* Ni3O (#182): r2SCAN (remark: doubtful; without LO-TO splitting) ω_max(Γ) 308 1/cm
* zinc blende SiC, +4.5% uniaxial strain along [111], other dimensions held: PBEsol strain energy per atom 32.79 meV per atom, uniaxial tensile stress (negative in compression) 22.00 GPa
* ordered Ga0.5Al0.5P (#115): LDA average volume per atom 20.1 A^3/atom
* tetragonal BaO2: PBEsol average volume per atom 16.3 A^3/atom; vs measured: volume 16.52 Å³/atom (diffraction)
* TaWMo (P3m1): EAM (force field) average volume per atom 16.4 A^3/atom
* BN (#187), -1% biaxial strain in the (0001) plane: LDA calculated electronic band gap 4.29 eV; vs measured: unstrained BN (P-6m2): optical gap 6.04 eV (deep-UV cryogenic micro-photoluminescence of the exciton)
* ordered Ta0.5Nb0.5C (#123): LDA bulk modulus B_0 347 GPa
* SiTaC2 (#166): PBE average volume per atom 9.9 A^3/atom
* MgZn2O3 (#139), -2.25% uniaxial strain along [001]: LDA hole effective mass (harmonic mean over directions) 1.077 m_e, strain energy per atom 3.311 meV per atom, uniaxial tensile stress (negative in compression) -5.112 GPa
* gahnite (ZnAl2O4): PBEsol calculated minimum direct band gap 3.983 eV
* CdZnS2 (P-4m2): PET-OMAD-S (machine-learned potential) average volume per atom 21.8 A^3/atom
* Zr2TaC2N (#164): PBEsol (remark: doubtful: the k-mesh, or the interpolation on it, may be too coarse) EPC constant λ 0.575
* K2Pt (#225): HSE06@PBE calculated minimum direct band gap 2.768 eV
* Au2SnIn (P3m1): LDA average volume per atom 22.5 A^3/atom
* KYS2 (R-3m), -1.5% biaxial strain in the (0001) plane: SevenNet-l3i5+D3(BJ) (machine-learned potential) strain energy per atom 3.368 meV per atom, mean biaxial stress (tension positive) -1.452 GPa
* Zr2N2S (P-3m1), +3% biaxial strain in the (0001) plane: PBEsol isotropic shear modulus μ (Hill approximation) 77.92 GPa, E_VRH 197.3 GPa, C11 235.3 GPa, C12 100.5 GPa, C13 90.20 GPa